When CoCu (P6̄m2, #187) (2 GPa) is calculated with PBEsol, the mass density is 9.431 g/cm^3, the average nearest-neighbour interatomic distance is 2.447 angstrom and the smallest separation between any copper atom and another atom is 2.447 angstrom.
We ran r2SCAN on Cu₃Al₅ (Pmmm, #47) and found that its mass density is 4.843 g/cm^3, its average nearest-neighbour interatomic distance is 2.659 angstrom, its unit-cell edge length a is 3.722 angstrom, its b lattice parameter is 3.877 angstrom, its c-axis lattice parameter is 7.736 angstrom and its mean Cu-site bond distance (CN = 12) is 2.696 angstrom.
When BaHSeI (P6₃mc, #186) is calculated with r2SCAN, the mass density is 3.985 g/cm^3, the average nearest-neighbour interatomic distance is 2.401 angstrom, the unit-cell edge length a is 5.449 angstrom, the c-axis lattice parameter is 11.15 angstrom and the average Se-site bond length (first coordination sphere) is 1.463 angstrom.
We ran PBEsol on Fe3Cu (Fm-3m) and found that its mass density is 8.513 g/cm^3, its average nearest-neighbour interatomic distance is 2.446 angstrom, its unit-cell edge length a is 5.649 angstrom and its mean Fe-site bond distance (CN = 12) is 2.572 angstrom.
When KTlHg2Sb2 (P-3m1) is calculated with PBEsol, the mass density is 7.744 g/cm^3, the average nearest-neighbour interatomic distance is 3.054 angstrom, the unit-cell edge length a is 4.816 angstrom, the c-axis lattice parameter is 9.481 angstrom and the mean K-site bond distance (CN = 12) is 3.733 angstrom.
When HfVTi₃S₁₀ (P3m1, #156) is calculated with r2SCAN+D3(BJ), the mass density is 3.969 g/cm^3, the average nearest-neighbour interatomic distance is 2.431 angstrom, the unit-cell edge length a is 3.429 angstrom, the c-axis lattice parameter is 28.50 angstrom and the mean Ti-site bond distance (CN = 6) is 2.422 angstrom.
When Ba2TcO4 (I4/mmm) is calculated with r2SCAN, the mass density is 6.820 g/cm^3, the average nearest-neighbour interatomic distance is 2.219 angstrom, the unit-cell edge length a is 3.949 angstrom, the c-axis lattice parameter is 13.63 angstrom and the mean Ba-site bond distance (CN = 9) is 2.794 angstrom. When Ba2TcO4 (I4/mmm) is measured, a = 4.011, c = 13.4 Å (X-ray powder diffraction).
We ran r2SCAN on Sc₃WN₄ (P2/c, #13) and found that its mass density is 7.156 g/cm^3, its average nearest-neighbour interatomic distance is 2.179 angstrom, its unit-cell edge length a is 5.461 angstrom, its b lattice parameter is 6.279 angstrom, its c-axis lattice parameter is 5.371 angstrom and its angle between the a and c axes of the conventional cell is 109.2 deg.
When Ag₃PrBi₂ (P3̄m1, #164) is calculated with PBEsol, the mass density is 10.39 g/cm^3, the average nearest-neighbour interatomic distance is 2.940 angstrom, the unit-cell edge length a is 4.709 angstrom, the c-axis lattice parameter is 7.342 angstrom and the average Ag-site bond length (first coordination sphere) is 3.015 angstrom.
When CdPbPSb (I2₁2₁2₁, #24) is calculated with r2SCAN, the mass density is 6.220 g/cm^3, the average nearest-neighbour interatomic distance is 2.672 angstrom, the unit-cell edge length a is 6.227 angstrom, the b lattice parameter is 6.351 angstrom, the c-axis lattice parameter is 12.75 angstrom and the mean P-site bond distance (CN = 4) is 2.637 angstrom.
We ran PBEsol on TiV2TaSi4 (Pmm2) and found that its mass density is 6.561 g/cm^3, its average nearest-neighbour interatomic distance is 2.558 angstrom, its unit-cell edge length a is 2.984 angstrom, its b lattice parameter is 7.968 angstrom, its c-axis lattice parameter is 4.715 angstrom and its mean V-site bond distance (CN = 12) is 2.706 angstrom.
We ran r2SCAN on Hg₃ZnS₃Te (Pm, #6) and found that its mass density is 6.955 g/cm^3, its average nearest-neighbour interatomic distance is 2.488 angstrom, its unit-cell edge length a is 6.897 angstrom, its b lattice parameter is 4.241 angstrom, its c-axis lattice parameter is 7.273 angstrom and its angle between the a and c axes of the conventional cell is 90.67 deg.